Computed values

zinc-blende Si0.5Ge0.5 in F-43m by LDA -> B0 86 GPa
MoTaC2 in P4/mmm by PBEsol -> B0 351 GPa
Cu5Pt in C2/m by MACE-MPA-0 (machine-learned potential) -> B0 149 GPa
B2NP in P-4m2 by PBEsol -> B0 232 GPa
PtZrSi in F-43m by PET-OMat-S+D3(BJ) (machine-learned potential) -> B0 160 GPa
In2Y in P4/nmm by SevenNet-0 (machine-learned potential) -> B0 52 GPa
Mn2Fe3Co7 in Fmmm by PET-OMat-S (machine-learned potential) -> B0 65 GPa
hexagonal-diamond Ge by PW91 -> B0 59 GPa; vs experimental value: Ge (diamond, Fd-3m): bulk modulus 75 GPa (single crystal, adiabatic)
Sn3Sb in Pmmm by PET-OMat-S (machine-learned potential) (remark: doubtful) -> B0 40 GPa
Hg5CdTe6 in C2 by MACE-MPA-0 (machine-learned potential) -> B0 21 GPa
Sc4ZnCdO8 in F-43m by PBEsol -> B0 157 GPa
ZrSi5N8 in I-4 by GFN1-xTB (tight binding) -> B0 194 GPa
Fe3Mn in Pm-3m by PBEsol (remark: doubtful) -> B0 318 GPa
ordered Ge0.8Si0.2 in R-3m by r2SCAN -> B0 77 GPa
Sr2SbF in P4/mmm by SevenNet-0 (machine-learned potential) -> B0 35 GPa
tetragonal ZrO2 by PBE -> B0 166 GPa; vs experimental value: ZrO2 (P21/c): bulk modulus 187 GPa (single crystal, average of single-crystal elastic constants from Brillouin scattering)
gray tin (Sn) by PBEsol -> B0 42 GPa; vs experimental value: bulk modulus 42.5 GPa (semiconducting form)
cinnabar-type CdTe in P3221 by LDA -> B0 23 GPa; vs experimental value: CdTe (zincblende, F-43m): bulk modulus 42 GPa (powder, high-pressure XRD)
PdSrO2 in P4/mmm, with the lattice vectors of BaPdO2 by MACE-MPA-0 (machine-learned potential) -> B0 55 GPa
CdPd in P-6m2 by revPBE -> B0 90 GPa
NiAg2O4 in I41/a by PET-OMAD-S (machine-learned potential) -> B0 123 GPa
Au2Cu2In3Sn in Pmm2 by PET-OMat-S (machine-learned potential) -> B0 68 GPa
Sc2CuInO4 in P-6m2, with the lattice vectors of InCuGa2O4 by r2SCAN -> B0 232 GPa
Nb2TaCN2 in Immm by PET-OMAD-S (machine-learned potential) -> B0 291 GPa
Mn2Sr3Ba3N6 in P-6 by PET-OMat-S (machine-learned potential) -> B0 35 GPa
Sc7YN8 in Cmmm by PET-OMAD-S (machine-learned potential) -> B0 196 GPa
Mo2TaTi in Pmmm by PET-OMAD-S (machine-learned potential) -> B0 192 GPa
Bi2NiCoIn2 in R3m by PET-OMat-S (machine-learned potential) -> B0 69 GPa
Sc2AlN3 in P-3m1 by PET-MAD-S 1.6+D3(BJ) (machine-learned potential) -> B0 222 GPa
LaCd4Ba in F-43m by PET-MAD-S 1.6 (machine-learned potential) -> B0 42 GPa
Pt8CoFe3 in P2/m by PET-OMat-S (machine-learned potential) (remark: not the ground state) -> B0 187 GPa
BAlAs2 in P3m1 by PET-OMat-S (machine-learned potential) -> B0 82 GPa